Simulation summary

At the r2SCAN+rVV10 level, CdV2O5Cl2 (C2/m) shows an energy of formation of -2.14 eV/atom.

According to PBE, CsBi (P4_122) has a density of 3.96 g/cm³, an energy above competing phases of 55 meV/atom and a cohesive energy of 1.97 eV/atom.

At the HSE06 level, alpha-argentic fluoride shows a calculated band gap of 2.58 eV. As measured, it has a band gap of 2.2 eV (alpha-AgF2, ceramic, spectroscopic ellipsometry).

According to HSE06, BaMg4GeAs2 (R-3m) has a calculated least direct gap of 1.67 eV.

At the r2SCAN+rVV10 level, TlCu(SO4)(OH) (P21/m) shows a calculated band gap of 1.61 eV.

According to r2SCAN+U, schafarzikite-type CoAs2O4 has a largest atomic moment of 2.59 μB, a magnetisation of 0.00 T and a lead of parallel spins over the best other order of -6 meV per magnetic atom.

According to r2SCAN, Ba2SrCu3O6 (C2/m) has a net moment of 0.00 μB/atom.

According to HSE06, Cs2RbAu3 (P-3m1) has a calculated least direct gap of 2.54 eV.

According to r2SCAN+rVV10, Mn3Pt2Te6I2 (P-3m1) has a density of 6.94 g/cm³, an energy above competing phases of 58 meV/atom and a cohesive energy of 3.62 eV/atom.

At the r2SCAN+rVV10 level, Cs2BaGe4 (I4/mcm) shows a density of 4.42 g/cm³, an energy above competing phases of 147 meV/atom and a cohesive energy of 3.19 eV/atom.

At the RPBE level, disodium sulfite (P-3) (compare: mixture) shows a volume in RPBE of 14.80 Å³ per atom and a formation energy in RPBE of -1.537 eV per atom. Measurements on it find a volume of 13.10 Å³/atom (diffraction) and a formation enthalpy of -1095 kJ/mol (298 K).

At the r2SCAN level, Gd2CuO4 (I4/mmm) shows a bulk modulus of 157 GPa.

At the r2SCAN level, NiF4 (Cmce) shows a density of 3.95 g/cm³, an energy above competing phases of 40 meV/atom, a cohesive energy of 3.16 eV/atom and a states at Fermi level of 0.43 per eV per atom.

At the r2SCAN level, Pd2In3 (P-3m1) shows a volume of 20.0 Å³/atom.

According to r2SCAN+rVV10, NbNS (R-3m) has a net moment of 0.00 μB/atom.

According to r2SCAN, Zn2MnCr3O8 (C2) has an energy of formation of -2.19 eV/atom.

At the r2SCAN level, LaAuSn (P-6m2) shows an energy of formation of -0.91 eV/atom.

At the r2SCAN+U level, Y2NiFeO6 (P21/c) (remark: the magnetic order is undecided) shows a net moment of 0.00 μB/atom.

At the r2SCAN+rVV10 level, iron trichloride (C2/c) shows a volume of 24.8 Å³/atom. As measured, FeCl3 (R-3) has a volume of 23.12 Å³/atom (diffraction).

According to HSE06, BaPoO3 (R3c) has a volume of 17.7 Å³/atom.

At the r2SCAN level, RhAl (P213) shows a net moment of 0.00 μB/atom.

At the r2SCAN level, ScTiRh2 (Fm-3m) shows a net moment of 0.00 μB/atom.

At the r2SCAN+rVV10 level, CaPtSb (Pnma) shows an energy of formation of -1.08 eV/atom.

At the r2SCANh level, Th2AsON (P3m1) shows a calculated band gap of 1.66 eV.

According to r2SCAN, KAg2AsO4 (I-42m) has a net moment of 0.00 μB/atom.

According to PBE, K2MoTe4 (I-42m) has an exfoliation energy of 5.5 meV/Å².

At the r2SCAN+rVV10 fit to orders, Monte Carlo level, LiCrVSe3 (R-3) (transition: Curie) shows a Curie temperature by the fit to orders of 132 K.

At the r2SCAN level, NaNi2VS4 (P-42m) shows an energy of formation of -0.86 eV/atom.

At the r2SCAN level, CsCaNi4As4 (P4/mmm) shows a volume of 19.7 Å³/atom.

According to r2SCAN, Pt3Zn2S2 (R-3m) has a volume of 16.9 Å³/atom.

According to r2SCAN, Mo3Ru3H4 (P3m1) has a shear modulus of 162 GPa and a Young's modulus of 411 GPa.

According to PBE, columbium (P6/mmm) has a net moment of 0.00 μB/atom.